r2SCAN meta-GGA gives tetragonal V4FeTe4 in I4/m, no. 87 a volume per atom of 20.7 Å³ per atom. Experimentally, unstrained WO3 (P21/c) has a volume of 13.22 Å³/atom (diffraction). r2SCAN meta-GGA gives beta-tungsten trioxide in Pbcn, no. 60 (-1% (001) biaxial strain) a volume per atom of 13.3 Å³ per atom. In experiments on GeSe (Pnma) at ambient pressure, the bulk modulus is 37.9 GPa. rev-vdW-DF2 gives rock-salt germanium selenide (at 2 GPa) a compression modulus of 68 GPa. GW (G0W0 from r2SCAN) gives rhombohedral Sc3AlO6 in R3, no. 146 a calculated VBM–CBM gap of 6.87 eV. rev-vdW-DF2 gives NbSn3Se6Te2 in P3m1 a formation energy per atom of -0.25 eV atom⁻¹. DFT (PBEsol) gives scheelite-type LuVO4 in I41/a (+0.8% biaxial strain in the (001) plane) a m_e* of 2.08 m_0. SCAN+rVV10 gives Mn3Se4 in P63/m a net spin moment of 1.52 μ_B/atom. DFT (PBEsol) predicts that orthorhombic ordered Ga0.2Al0.8P0.2As0.8 in Imm2, no. 44 has a shear modulus (VRH average) of 41.30 GPa, an aggregate Young's modulus Y (VRH) of 104.6 GPa, a Poisson's ratio from the Hill-averaged bulk and shear moduli of 0.266, an empirical-model Hv of 6.236 GPa and a longitudinal sound velocity v_l (polycrystalline) of 5.860 km/s. r2SCAN meta-GGA predicts that monoclinic Pd4Cu5 in C2/m, no. 12 (keeping the Pd4Ag5 lattice) has a mean nearest-neighbour (NN) spacing of 2.778 Å and a Cu-site bond length averaged over the 12 nearest neighbours of 2.838 Å. PET-OMat-S (machine-learned potential) gives Pd2BiTe3 in P-3m1 a shear modulus (VRH average) of 18.57 GPa, an aggregate Young's modulus Y (VRH) of 49.64 GPa, a C11 of 81.60 GPa, a C12 of 36.46 GPa, a C13 of 41.10 GPa and a C33 of 60.01 GPa. BEEF-vdW predicts that Hf3TiS8 in R-3m has a formation energy per atom of -1.56 eV atom⁻¹. GLLB-SC predicts that tetragonal Pb2GaO3Br in P4/nmm, no. 129 (at 9 GPa) has a m_e* of 0.34 m_0. vdW-DF-cx predicts that Ruddlesden-Popper strontium orthostannate in I4/mmm, no. 139 (at 3 GPa) has a m_h* (harmonic average over directions) of 1.361 m_0. r2SCAN meta-GGA gives tetragonal Nb5WCo4 in P4/mmm, no. 123 a DOS near E_F (about ±0.2 eV) of 1.043 states/eV per atom. DFT (PBEsol) gives tetragonal Ga2BP2As in I-4m2, no. 119 a lowest Γ-point phonon frequency excluding acoustic modes (imaginary reported as negative) of 78.48 cm^-1. B3PW91 gives orthorhombic Ca4TeSF4 in Cmmm, no. 65 (under uniaxial strain of +2.4% in the [010] direction) a calculated VBM–CBM gap of 3.66 eV. r2SCAN meta-GGA predicts that monoclinic Mo4Mn5CrCo2 in C2/m, no. 12 has a Debye temperature (elastic) of 553.5 K. GAM gives orthorhombic Zr2TiCo3Cu6 in Fmmm, no. 69 (+1.6% (001) biaxial strain) a DOS near E_F (about ±0.4 eV) of 0.366 states/eV per atom. In experiments on Ba2CaWO6 (I4/m), the optical gap is 3.6 eV (at room temperature, from the onset of optical absorption). DFT (PBEsol) gives cubic barium calcium tungstate in Fm-3m, no. 225 a calculated VBM–CBM gap of 2.80 eV. DFT-LDA predicts that tetragonal Li4OBr2 in I4/mmm, no. 139 (-1% (110) biaxial strain) has a m_h* (harmonic average over directions) of 1.702 m_0. PBEsol+DMFT gives MnNi5Pd2 in I4/mmm a calculated VBM–CBM gap of 0.00 eV. DFT (PBEsol) predicts that hexagonal UCuGa in P-62m, no. 189 has a calculated VBM–CBM gap of 0.00 eV. r2SCAN meta-GGA gives orthorhombic La3Zn2Sn2 in Immm, no. 71 a unit cell dimension a of 4.475 Å, a unit-cell parameter b of 4.629 Å, a unit-cell parameter c of 19.38 Å, a density ρ of 6.493 g/cm3 and a mean nearest-neighbour (NN) spacing of 2.889 Å. MACE-MPA-0 (machine-learned potential) gives Cd2Zn3STe4 in R3m (+6.75% shear strain between [1-100] and [11-20]) a strain energy E_s of 5.516 meV/atom and a τ of 0.852 GPa. DFT (PBEsol) predicts that orthorhombic ZrRhPdPt in Pmmm, no. 47 has a formation energy per atom of -0.89 eV atom⁻¹. r2SCAN meta-GGA predicts that monoclinic cadmium nitride in C2/m, no. 12 has a DOS near E_F (about ±0.4 eV) of 0.076 states/eV per atom. DFT-LDA predicts that Mg3Cd2HgSe6 in P3m1 (at 8 GPa) has a m_h* (harmonic average over directions) of 0.329 m_0. DFT (PBEsol) gives orthorhombic tantalum pentoxide in Pbam, no. 55 (under uniaxial strain of -1% in the [100] direction) (remark: doubtful) a m_h* (harmonic average over directions) of 4.699 m_0. HISS gives rhombohedral Y3Sc3Al2N8 in R3m, no. 160 (under uniaxial strain of +0.75% in the [1-100] direction) a calculated lowest direct band-gap energy E_dir of 2.415 eV, a strain energy E_s of 0.585 meV/atom and a uniaxial stress (+ tensile, − compressive) of 2.124 GPa. HSE06 hybrid DFT predicts that Ba2NiCu3Si2 in P3m1 has a volume per atom of 21.1 Å³ per atom. PET-OMat-S (machine-learned potential) predicts that cubic Rh7Zn in Fm-3m, no. 225 (remark: without LO-TO splitting) has an ω_max(Γ) of 248 cm^-1. r2SCAN meta-GGA gives cubic gadolinium orthogallate in Pm-3m, no. 221 (keeping the LaGaO3 lattice) a threshold energy for strong absorption (10 per micrometer) of 4.490 eV, an optical reflectivity at a wavelength of 589 nm of 15.18 %, a refractive index n (λ = 589 nm) of 2.276, an extinction coefficient at 589 nm of 0.000, a refractive index n (λ = 193 nm) of 2.421 and an extinction coefficient at 193 nm of 1.155.